NaNdGa4S8 (Fddd): calculated and measured properties

Volume. In the lab it is 21.97 Å³/atom (diffraction). Calculations give 22.38 Å³/atom with r²SCAN.